DFT results

LiVO2 [Cmcm] | r²SCAN+U | largest atomic magnetic moment: 1.47 μB | saturation magnetisation μ_0M_s: 0.00 T
Cs2MoO8P2 [Pba2] | r²SCAN+U (remark: the magnetic order is undecided) | largest atomic magnetic moment: 0.86 μB | saturation magnetisation μ_0M_s: 0.10 T | energy advantage of parallel spin alignment over the best alternative arrangement: -0.5 meV per magnetic atom
Th-Pu-Al compound Th2PuAl2 [P4/mbm] | PBE | largest atomic magnetic moment: 5.20 μB | saturation magnetisation μ_0M_s: 0.00 T | absolute spin polarisation at the Fermi level: 0.0 % | energy advantage of parallel spin alignment over the best alternative arrangement: -31 meV per magnetic atom
gadolinium silver copper iodide GdAgCuI5 [P-1] | r2SCAN (remark: the magnetic order is undecided) | largest atomic magnetic moment: 7.00 μB | saturation magnetisation μ_0M_s: 0.27 T | energy advantage of parallel spin alignment over the best alternative arrangement: 0.0 meV per magnetic atom
rubidium manganese iron sulfide RbMn2FeS4 [P2] | r2SCAN | largest atomic magnetic moment: 4.08 μB | saturation magnetisation μ_0M_s: 0.27 T
Cu2MnFeS4 [I-42m] | r2SCAN (remark: the magnetic order is undecided) | largest atomic magnetic moment: 3.93 μB | saturation magnetisation μ_0M_s: 0.05 T | absolute spin polarisation at the Fermi level: 3 % | energy advantage of parallel spin alignment over the best alternative arrangement: -206.7 meV per magnetic atom
FeSi-type manganese monosilicide | r2SCAN | largest atomic magnetic moment: 2.19 μB | saturation magnetisation μ_0M_s: 1.00 T | absolute spin polarisation at the Fermi level: 67 % | energy advantage of parallel spin alignment over the best alternative arrangement: 59 meV per magnetic atom; vs measured: ordered moment 0.4 μB (cubic B20, for Mn, 0 K), saturation magnetisation 0.188 T (field-induced saturation, low temperature)
Ti-Mn compound TiMn [Pm-3m] | PBE | largest atomic magnetic moment: 1.06 μB | saturation magnetisation μ_0M_s: 0.31 T | absolute spin polarisation at the Fermi level: 71 % | energy advantage of parallel spin alignment over the best alternative arrangement: 14 meV per magnetic atom
rhodium vanadium oxide RhV2O6 [P42/mnm] | r2SCAN | largest atomic magnetic moment: 0.52 μB | saturation magnetisation μ_0M_s: 0.13 T | absolute spin polarisation at the Fermi level: 100 % | energy advantage of parallel spin alignment over the best alternative arrangement: 27 meV per magnetic atom
La5Au2Sn [I4/mcm] | PBE | largest atomic magnetic moment: 0.05 μB | saturation magnetisation μ_0M_s: 0.03 T | absolute spin polarisation at the Fermi level: 1 %
Co-Pt-In compound Co12Pt3In [Im-3m] | r2SCAN | largest atomic magnetic moment: 2.02 μB | saturation magnetisation μ_0M_s: 1.38 T | absolute spin polarisation at the Fermi level: 73 % | energy advantage of parallel spin alignment over the best alternative arrangement: 202.2 meV per magnetic atom
AgFe2O4 [R3m] | r2SCAN | largest atomic magnetic moment: 3.84 μB | saturation magnetisation μ_0M_s: 0.86 T | energy advantage of parallel spin alignment over the best alternative arrangement: -128 meV per magnetic atom
beta-MnO2 [P42/mnm] | r²SCAN+U+rVV10 | largest atomic magnetic moment: 2.51 μB | saturation magnetisation μ_0M_s: 0.00 T | energy advantage of parallel spin alignment over the best alternative arrangement: -33 meV per magnetic atom; vs measured: ordered moment 2.34 μB (for Mn)
Gd-Mg-Ir compound GdMgIr4 [F-43m] | r2SCAN | largest atomic magnetic moment: 7.07 μB | saturation magnetisation μ_0M_s: 0.76 T | absolute spin polarisation at the Fermi level: 33 % | energy advantage of parallel spin alignment over the best alternative arrangement: 10 meV per magnetic atom
Re2O4Cl5 [P1] | r²SCAN+rVV10 (remark: the magnetic order is undecided) | largest atomic magnetic moment: 0.29 μB | saturation magnetisation μ_0M_s: 0.05 T | energy advantage of parallel spin alignment over the best alternative arrangement: 0.0 meV per magnetic atom
manganese chromium chloride MnCrCl4 [Fdd2] | r²SCAN+U+rVV10 (remark: the magnetic order is undecided) | largest atomic magnetic moment: 4.45 μB | saturation magnetisation μ_0M_s: 0.09 T | energy advantage of parallel spin alignment over the best alternative arrangement: -13 meV per magnetic atom